{"compound": "SrMg₃", "space_group": "P6₃/mmc", "system": "biaxial ε∥ = +2.25%, (0001) plane", "method": "LAK", "density of electronic states g(E) within roughly 0.2 eV on either side of the Fermi level [states/eV per atom]": 0.609}
{"compound": "CaMgZn4As4", "space_group": "P2/m", "system": "-1.2% biaxial strain in the (001) plane", "method": "GGA-PBEsol", "V/N [A^3/atom]": 19.2}
{"compound": "KNaGeF₆", "space_group": "F-43m", "method": "GGA-PBE", "ε(0)": 5.3}
{"compound": "TiTaSiGe", "space_group": "Pmmm", "system": "uniaxially strained by -2% along [100]", "method": "PET-OMAD-S (machine-learned potential)", "V/N [A^3/atom]": 15.4}
{"compound": "InGaAl₂S₆", "space_group": "P-3m1", "method": "MACE-MPA-0 (machine-learned potential)", "lowest optical phonon frequency at Γ (imaginary shown as negative) [cm⁻¹]": -59.45}
{"compound": "ordered Zr₀.₅Ti₀.₅N", "space_group": "P4/mmm", "system": "uniaxially strained by +1% along [001]", "method": "optB88-vdW", "density of electronic states g(E) within roughly 0.2 eV on either side of the Fermi level [states/eV per atom]": 0.450, "strain energy [meV per atom]": 1.525, "tension-positive uniaxial stress [GPa]": 4.430}
{"compound": "ZrW₃Si₄", "space_group": "Pmm2", "method": "GGA-PBE", "density of electronic states g(E) within roughly 0.2 eV on either side of the Fermi level [states/eV per atom]": 0.425}
{"compound": "Ti₃CrW₂N₆", "space_group": "P-6", "method": "GGA-PBE", "remark": "doubtful", "density of electronic states g(E) within roughly 0.4 eV on either side of the Fermi level [states/eV per atom]": 0.281}
{"compound": "w-indium nitride", "method": "r2SCAN+SOC", "V/N [A^3/atom]": 15.6, "experiment": "volume = 15.39 Å³/atom (diffraction)"}
{"compound": "YAl4N5", "space_group": "C2/m", "method": "r²SCAN", "lowest optical phonon frequency at Γ (imaginary shown as negative) [cm⁻¹]": 182.5}
{"compound": "δ-tungsten mononitride", "system": "uniaxially strained by -1% along [1-100]", "method": "PET-OMat-S (machine-learned potential)", "remark": "without LO-TO splitting", "highest optical phonon frequency at Γ [cm⁻¹]": 394}
{"compound": "In3Al3P4As2", "space_group": "Cm", "method": "HSE06@PBE", "computed lowest direct bandgap [eV]": 1.877}
{"compound": "NbWS₂Se₂", "system": "ultrathin sheet, +0.75% in-plane biaxial strain", "method": "GGA-PBE", "density of electronic states g(E) within roughly 0.2 eV on either side of the Fermi level [states/eV per atom]": 0.574}
{"compound": "SrTiO3", "space_group": "P4mm", "system": "at 20 GPa", "method": "GGA-PBEsol", "V/N [A^3/atom]": 10.8, "experiment": "SrTiO3 (Pm-3m) at ambient pressure: volume = 11.91 Å³/atom (diffraction)"}
{"compound": "Sb₂SSeI₂", "system": "ultrathin sheet, +1.5% in-plane biaxial strain", "method": "PBEsol+D3(BJ)", "electron affinity (EA) [eV]": 4.23}
{"compound": "lead(II) oxide", "system": "ultrathin sheet, +0.5% in-plane biaxial strain", "method": "MACE-MPA-0 (machine-learned potential)", "remark": "without LO-TO splitting", "highest optical phonon frequency at Γ [cm⁻¹]": 408}
{"compound": "Ag₃Se₂", "space_group": "P-42₁m", "method": "PET-OMat-S (machine-learned potential)", "C44 [GPa]": 8.69, "Poisson's ratio (Voigt–Reuss–Hill average)": 0.408, "aggregate compressional wave velocity VP [km s⁻¹]": 3.153, "polycrystalline shear wave velocity [km s⁻¹]": 1.244, "Debye characteristic temperature from elastic data [K]": 146.1}
{"compound": "ordered Si₀.₅Ge₀.₅", "space_group": "R-3m", "method": "SCAN", "computed energy band gap [eV]": 0.63, "experiment": "Si0.5Ge0.5 (alloy, amorphous): optical gap = 1.45 eV (film, hydrogenated a-Si,Ge:H, about 50 at.% Ge, glow discharge, Tauc plot)"}
{"compound": "Mn3S2Te", "space_group": "P3m1", "system": "on the lattice of Cd3S2Te", "method": "r²SCAN", "largest local magnetic moment (spin contribution) [μ_B]": 4.520}
{"compound": "Pb₂ZrNbO₆", "space_group": "P4mm", "system": "+2.4% biaxial strain parallel to (001), zero out-of-plane strain", "method": "GGA-PBE", "density of electronic states g(E) within roughly 0.2 eV on either side of the Fermi level [states/eV per atom]": 0.279}
{"compound": "Mo₂CoNi", "space_group": "Pmmm", "method": "WC", "density of electronic states g(E) within roughly 0.2 eV on either side of the Fermi level [states/eV per atom]": 0.828, "average Fermi velocity [10⁵ m/s]": 3.320}
{"compound": "SrFe₂P₄O₁₄", "space_group": "P-1", "system": "biaxial ε∥ = +3%, (001) plane", "method": "GGA-PBEsol", "remark": "not the ground state", "hole eff. mass (directional harmonic avg.) [m_0]": 1.637, "largest local magnetic moment (spin contribution) [μ_B]": 4.068, "mean in-plane stress (negative in compression) [GPa]": 4.309}
{"compound": "AuFeMn₂O₆", "space_group": "R3", "method": "GGA-PBEsol", "ρ [g/cm³]": 7.406, "nearest-neighbor distance averaged over all atoms [angstrom]": 1.906, "unit-cell parameter a [angstrom]": 4.975, "length of lattice vector c [angstrom]": 14.39, "Au-site bond length averaged over the 3 nearest neighbours [angstrom]": 2.161}
{"compound": "SnGe₃S₂Se₂", "system": "ultrathin sheet", "method": "GGA-PBEsol", "remark": "doubtful", "ionization potential [eV]": 4.83}